Calculated properties

V2Mo2O11 (R-3m), -1% uniaxial strain along [0001] / r²SCAN+D3(BJ)-ATM / theoretical lowest direct bandgap: 0.938 eV
ordered Ga₀.₈Al₀.₂N (R3m), under +2.25% shear between [1-100] and [0001] / PBEsol / theoretical lowest direct bandgap: 2.010 eV; vs experiment: Ga0.8Al0.2N (alloy, P63mc): band gap = 3.81 eV (film, photoluminescence peak)
ordered Si₀.₅Ge₀.₂₅Sn₀.₂₅ (P-4m2), under biaxial strain of +1.2% in the (001) plane / HSE06 / theoretical lowest direct bandgap: 0.740 eV
rock-salt NSc / r2SCAN / theoretical lowest direct bandgap: 1.301 eV; vs experiment: smallest direct gap = 2.1 eV (rock-salt)
Ba2PbSn3O9 (P4/mmm), +3% uniaxial strain along [100] / PBEsol / theoretical lowest direct bandgap: 1.185 eV
O₂SeSrZr (P4/mmm) / GW (G0W0@LDA) / theoretical lowest direct bandgap: 3.404 eV
ordered Sc₀.₆Al₀.₄N (C2/m), under biaxial strain of +3% in the (100) plane / r2SCAN / theoretical lowest direct bandgap: 1.877 eV
ordered GaTe₀.₂₅Se₀.₇₅ (P3m1) / GW (G0W0@PBE) / theoretical lowest direct bandgap: 1.155 eV
half-Heusler GeHfPt (F-43m) / HSE06 / theoretical lowest direct bandgap: 2.125 eV
rhombohedral BiFeO3 (R3c) / HSE06 / theoretical lowest direct bandgap: 3.502 eV / largest local spin magnetic moment μ_spin: 3.911 μ_B; vs experiment: ordered moment = 3.8 μB (for Fe, approximate)
ordered Ga₀.₇₅Al₀.₂₅P (Cm), under biaxial strain of +3% in the (001) plane / MS2 / theoretical lowest direct bandgap: 1.568 eV
ordered GaSe₀.₆₂₅S₀.₃₇₅ (Cm) / r²SCAN+rVV10 / theoretical lowest direct bandgap: 1.679 eV
LaLuO₃ (P3m1), (0001)-plane biaxial strain: +1.6%, cell clamped out of plane / HSE06 / theoretical lowest direct bandgap: 6.022 eV; vs experiment: unstrained LaLuO3 (perovskite, Pnma): optical gap = 5.6 eV
N₂SiZn (P3m1), under biaxial strain of +0.75% in the (0001) plane / GW (G0W0@PBE) / theoretical lowest direct bandgap: 1.455 eV
In₂Se₂Te₂Zn (C2) / HSE06@PBE / theoretical lowest direct bandgap: 1.303 eV
In₂N₃Sc (Cmc2₁), [001] axis strained uniaxially by -1% / HSE06 / theoretical lowest direct bandgap: 2.680 eV
O₁₀SbTa₃ (Pmm2) / HSE06@PBE / theoretical lowest direct bandgap: 3.813 eV
CuO₆ScTi₂ (I-42m) / optB88-vdW / theoretical lowest direct bandgap: 0.865 eV
ordered Cd₀.₅Zn₀.₅Sn₂O₅ (Amm2), (010)-plane biaxial strain: +2%, cell clamped out of plane / HSE06@PBE / theoretical lowest direct bandgap: 2.347 eV
AsB₂Ga₂N₃ (Pmm2), under an applied pressure of 2 GPa / PBE0 / theoretical lowest direct bandgap: 3.014 eV
Cd₃GeIn₂O₈ (Cm), (001)-plane biaxial strain: +2.25%, cell clamped out of plane / PW91 / theoretical lowest direct bandgap: 0.298 eV
O₈SiTi₃ (C2) / LDA / theoretical lowest direct bandgap: 3.346 eV
Cu₂O₂Sr (I4₁/amd), under biaxial strain of +2% in the (110) plane / GLLB-SC / theoretical lowest direct bandgap: 3.225 eV; vs experiment: unstrained Cu2O2Sr (tetragonal, I41/amd): band gap = 3.3 eV (direct)
akimotoite (MgO₃Si) / GLLB-SC / theoretical lowest direct bandgap: 10.04 eV; vs experiment: MgO3Si (enstatite, Pbca): band gap = 8.8 eV (300 K, normal-incidence specular reflectance)
CO₆Si₂ (C222) / HSE06@PBE / theoretical lowest direct bandgap: 8.037 eV
GaN, under biaxial strain of -1.2% in the (11-20) plane / GW (G0W0@PBE) / theoretical lowest direct bandgap: 2.871 eV; vs experiment: unstrained GaN (hexagonal, P63mc): band gap = 3.4 eV
ordered ZnSe₀.₅Te₀.₅ (Pm), (001)-plane biaxial strain: -2.25%, cell clamped out of plane / PBE / theoretical lowest direct bandgap: 1.281 eV; vs experiment: unstrained ZnSe0.5Te0.5 (alloy, F-43m): band gap = 2.12 eV
Ge₂O₈SiZr (C2), (001)-plane biaxial strain: +3%, cell clamped out of plane / PBEsol / theoretical lowest direct bandgap: 4.411 eV
rutile HfO₂ (P4₂/mnm) / GW (G0W0@PBE) / theoretical lowest direct bandgap: 5.542 eV; vs experiment: HfO2 (phase not stated): smallest direct gap = 5.9 eV
O₅Ta₂ (Cm), under +4.5% shear between [010] and [001] / LAK / theoretical lowest direct bandgap: 3.744 eV; vs experiment: unstrained O5Ta2 (Amm2): band gap = 4.0 eV (powder, diffuse reflectance)
hexagonal WSi2 (P6222), -2% biaxial strain in the (11-20) plane / r²SCAN+rVV10 (remark: doubtful: the gap is so narrow that the bands may be crossed or inverted) / theoretical lowest direct bandgap: 0.744 eV
ferroelectric LiO₃Ta (R3c) / HSE06@PBE / theoretical lowest direct bandgap: 5.602 eV; vs experiment: smallest direct gap = 4.9 eV (298 K)